Simulation summary

tetragonal Ti-Co-Pt compound TiCo2Pt (P4/mmm) by LDA -> net magnetic moment 0.00 μB per atom
monoclinic Fe-Co-Pt compound Fe3CoPt2 (P2/m) by r²SCAN -> net magnetic moment 1.92 μB per atom
MnSeTe, nanosheet by LDA -> net magnetic moment 0.93 μB per atom
orthorhombic Ni-Cu compound Ni3Cu (Imm2) by r2SCAN-L -> net magnetic moment 0.40 μB per atom
tetragonal USbSe (P4/nmm) by LDA -> net magnetic moment 0.84 μB per atom [measured: saturation moment per atom = 0.56 μB (5 K, spontaneous moment from easy-axis magnetisation)]
cubic Ni-Li compound Ni3Li (Pm-3m) by LDA -> net magnetic moment 0.18 μB per atom
orthorhombic Ti-W-Mo-Co compound TiWMoCo (Imm2) by HSE06 -> net magnetic moment 0.39 μB per atom
hexagonal FeGe by r²SCAN -> net magnetic moment 1.13 μB per atom [measured: FeGe (P213): net moment = 0.5 μB/atom (on a bulk sample)]
L21 Co2MnGa by LDA -> net magnetic moment 1.02 μB per atom [measured: saturation moment per atom = 1.012 μB (L21 full Heusler (Cu2MnAl type), magnetometry)]
tetragonal Ti-Zn-Cd-Mg compound Ti2ZnCdMg4 (P4/mmm), 1 + 1 superlattice by PBEsol (remark: not the ground state; doubtful) -> net magnetic moment 0.02 μB per atom
tetragonal Co-Pd compound CoPd3 (I4/mmm) by HSE06 -> net magnetic moment 0.78 μB per atom [measured: CoPd3 (phase not stated): saturation moment per atom = 0.85 μB (extrapolated to 0 K and infinite field, magnetic induction)]
cubic Ti-Mn-Co-Ga compound TiMnCoGa (F-43m) by r²SCAN (remark: doubtful) -> net magnetic moment 0.93 μB per atom
Sr2FeCuO4 (C2/m), 2 + 2 superlattice by PBEsol (remark: not the ground state) -> net magnetic moment 0.38 μB per atom
orthorhombic iron cobalt carbide (FeCoC) (P21212), 2 + 2 superlattice by HSEsol (remark: doubtful: the cell isn't fully relaxed) -> net magnetic moment 0.95 μB per atom
orthorhombic zirconium hafnium chromium selenide (ZrHfCrSe) (Pmma), 2 + 2 superlattice by BEEF-vdW -> net magnetic moment 0.67 μB per atom
monoclinic MnPtSe2S2 (Cm), 1 + 1 superlattice by HSE03 -> net magnetic moment 0.50 μB per atom